Simulation summary

At the DFT (PBEsol) level, CHfNTa [No. 156] (P3m1 ordering, 25% unlike pairs) shows a DOS within ~0.4 eV of EF of 0.598 states/eV per atom.

According to DFT (PBEsol), CdAl4 intermetallic [No. 166] has a lattice constant a of 2.879 Å, a unit cell dimension c of 36.32 Å, a D_calc of 4.210 g/cm³, an average nearest-neighbor distance of 2.843 Å, a smallest first-neighbour distance of aluminum of 2.820 Å and a maximum first-shell bond length around aluminum of 3.088 Å.

According to DFT (PBEsol), LaRhSn3 intermetallic [No. 107] has a volume of 24.4 Å^3/atom.

At the HSE06@PBE level, a two-dimensional crystal of HfSSe (under an in-plane biaxial strain of +0.8%) shows an ionization potential of 6.38 eV.

At the Tersoff (force field) level, GeSi7 [No. 115] (-1% equibiaxial strain in (001)) shows a lowest optical phonon frequency at Γ (imaginary shown as negative) of 135.5 1/cm.

According to PET-OMat-S+D3(BJ) (machine-learned potential), beryllium gallium oxide (BeGa2O4) [No. 11] (+1.2% equibiaxial strain in (001)) has a volume of 11.6 Å^3/atom.

At the DFT (PBEsol) level, silver manganese oxide (AgMn4O8) [No. 166] (uniaxial strain ε = +1.6% along [11-20]) shows a volume of 12.2 Å^3/atom.

According to PET-MAD-S 1.6 (machine-learned potential), tetragonal BaTiO3 [P4mm] (+0.75% biaxial strain in the (001) plane) has a volume of 13.0 Å^3/atom. In experiments on unstrained BaTiO3 (P4mm), the volume is 12.81 Å³/atom (298 K, diffraction).

According to DFT (PBEsol), Al5As2P3 [No. 119] (-1.5% equibiaxial strain in (110)) (remark: without LO-TO splitting) has a top zone-centre optical mode of 455 1/cm.

At the DFT (PBE) level, CoAgRu2 intermetallic [No. 191] shows a formation energy per atom of 1.13 eV atom⁻¹.

According to DFT (PBEsol), S3SbTl3 [No. 160] has a volume of 26.7 Å^3/atom.

At the DFT (PBE) level, a two-dimensional crystal of SeTeV (remark: doubtful: the gap is so narrow that the bands may be inverted) shows a direction-averaged hole mass mh (harmonic mean) of 0.889 m_0.

According to DFT (PBEsol), L12 yttrium trialuminide has a K0 of 81 GPa.

According to AM05, AsBCa [No. 12] (-1.2% equibiaxial strain in (001)) has a calculated band gap of 0.00 eV.

According to DFT-LDA, Sr2SCl2 [Ibam] (remark: doubtful: it includes the strain energy of another functional's geometry) has a formation energy per atom of -2.34 eV atom⁻¹.

According to Stillinger-Weber (force field), Cd3HgZn2Te6 [P3m1] (at 6 GPa) has a volume of 28.7 Å^3/atom.

At the r2SCAN meta-GGA level, a two-dimensional crystal of HfOSe (under an in-plane biaxial strain of +0.5%) shows a calculated band gap of 1.59 eV.

According to revPBE, TaMo3 [Pm-3n] has a volume of 16.8 Å^3/atom.

At the DFT (PBEsol) level, titanium hydride (Ti4H5) [No. 111] shows a volume of 8.8 Å^3/atom.

At the DFT-LDA level, a sheet of TiVSe2Te2 (+1% biaxial strain in its plane) (remark: doubtful) shows an electron work function of 4.86 eV.

At the DFT-LDA level, vanadium telluride (V2Te3) [No. 148] shows a volume of 22.5 Å^3/atom.

According to PET-OMat-S (machine-learned potential), ReMnAl2Pb2 intermetallic [No. 115] (remark: without LO-TO splitting) has a top zone-centre optical mode of 302 1/cm.

At the SevenNet-0 (machine-learned potential) level, TiCrAlC [P3m1] (+3% uniaxial strain along [0001]) shows an E(ε) − E(0) of 5.986 meV atom⁻¹ and a longitudinal stress in uniaxial tension (+) or compression (−) of 5.085 GPa.

At the SevenNet-0 (machine-learned potential) level, copper scandium gallium carbide (CuScGaC2) [No. 115] shows a Hill shear modulus of 38.90 GPa, a modulus of elasticity (Hill average) of 107.2 GPa, a C11 of 186.9 GPa, a C12 of 166.1 GPa, a C13 of 93.62 GPa and a C33 of 239.6 GPa.

At the DFT (PBE) level, potassium copper zirconium sulfide (KCuZrS3) [No. 63] (-1% equibiaxial strain in (100)) shows a lattice constant a of 3.776 Å, a b of 14.20 Å, a unit cell dimension c of 9.728 Å, a D_calc of 3.693 g/cm³, an average nearest-neighbor distance of 2.497 Å and a smallest first-neighbour distance of sulfur of 2.285 Å. In the lab, KCuZrS3 (Cmcm) shows a = 3.73, b = 13.915, c = 9.754 Å (single crystal, 113 K, single-crystal X-ray diffraction, on the paper's own axes).

According to DFT (PBEsol), GeSi [No. 187] (remark: doubtful: the gap is so narrow that the bands may be crossed or inverted) has a calculated direct gap Eg,dir of 0.273 eV.

According to DFT (PBEsol), niobium titanium oxide (NbTiO4) [No. 123] (uniaxial strain ε = +1.6% along [001]) has a volume of 9.7 Å^3/atom.

At the WC level, ZrTiGe2Si2 [F222] shows a DOS within ~0.2 eV of EF of 0.361 states/eV per atom.

According to r2SCAN meta-GGA, hafnium tin telluride (HfSnTe4) [No. 74] has a formation energy per atom of -0.53 eV atom⁻¹.

According to DFT (PBE), palladium aluminum silicide (Pd4Al3Si) [No. 146] has a DOS within ~0.2 eV of EF of 0.207 states/eV per atom.

According to DFT (PBEsol), C2Mo3N2Nb [No. 156] has a lattice constant a of 2.890 Å, a unit cell dimension c of 11.36 Å, a D_calc of 8.748 g/cm³, an average nearest-neighbor distance of 2.170 Å, a smallest first-neighbour distance of carbon of 2.148 Å and a maximum first-shell bond length around carbon of 2.234 Å.

At the DFT (PBEsol) level, niobium tungsten carbide (NbWC) [No. 156] shows a lattice constant a of 3.078 Å, a unit cell dimension c of 4.754 Å, a D_calc of 12.29 g/cm³, an average nearest-neighbor distance of 2.133 Å, a smallest first-neighbour distance of niobium of 2.167 Å and a maximum first-shell bond length around niobium of 2.167 Å.